We ran HSE06 hybrid DFT on the (10-10) rhombohedral Co4ZnGa3 surface (R-3m) (3.5 Å film) and found that its density of electronic states g(E) within roughly 0.2 eV on either side of the Fermi level is 0.300 states/eV per atom, its spin polarization near the Fermi level is 32.73 % and its largest atomic spin magnetic moment is 2.147 μ_B.
We ran DFT (PBEsol) on the (100) orthorhombic GeS2 surface (Fdd2) (6.4 Å film) and found that its VBM depth below vacuum is 5.6 eV.
When the (110) cubic MnRuNiAl surface (F-43m) (8.2 Å film) is calculated with HSE06 hybrid DFT, the calculated VBM–CBM gap is 0.0 eV.
When the (11-20) surface of Ti4GaGeN2 (P-6m2) (6.0 Å film) is calculated with HSE06 hybrid DFT, the density of electronic states g(E) within roughly 0.2 eV on either side of the Fermi level is 0.360 states/eV per atom.
We ran HSEsol on a neutral Sb vacancy (next to 4 Ga) in Ga5Al2As5Sb2 (Cm) (42-atom cell) (remark: doubtful) and found that its net spin magnetic moment per cell is 1 μ_B.
When the (100) orthorhombic Nb4Pt surface (Fmmm) (5.2 Å film) is calculated with WC (remark: doubtful: it includes the strain energy of another functional's geometry), the surface energy per unit area is 2.7 J/m^2.
When a neutral Zr vacancy (site 2 of 2) in ScZr4Se8 (R-3m) (26-atom cell, from the pure elements) is calculated with DFT (PBEsol), the E_f is 4.8 eV.
When orthorhombic Pt4NiCo5 (Cmmm) is calculated with DFT (PBEsol), the volume is 12 Å³ per atom.
We ran HSE06 hybrid DFT on V_{Pb}[0] (site 2 of 2) in monoclinic Mg2Pb3S5 (C2/m) (40-atom cell) and found that its calculated widest gap in the density of states around E_F is 0.724 eV and its calculated energy gap between occupied and unoccupied states is 0.000 eV.
When cubic MgScPtAu (F-43m) is calculated with MACE-MPA-0 (machine-learned potential), the volume is 18 Å³ per atom.
When cubic SnO2 (Fd-3m) is calculated with MACE-MPA-0 (machine-learned potential), the shear modulus (VRH average) is 46.28 GPa, the Young's modulus (Voigt–Reuss–Hill average) is 114.0 GPa, the stiffness matrix element C11 is 110.0 GPa, the stiffness matrix element C12 is 51.05 GPa, the stiffness matrix element C44 is 62.67 GPa and the isotropic Poisson ratio (VRH) is 0.231. As measured, SnO2 (P42/mnm) has a Young's modulus of 262 GPa (single crystal, Voigt-Reuss-Hill average of ultrasonic elastic constants) and a Poisson's ratio of 0.291 (polycrystal, 293 K). As measured, SnO2 (rutile, P42/mnm) has a shear modulus of 101.8 GPa.
When V_{O}[0] in cubic LaCu7O12 (Im-3) (40-atom cell, from the pure elements) is calculated with DFT (PBEsol), the E_f is 1.1 eV.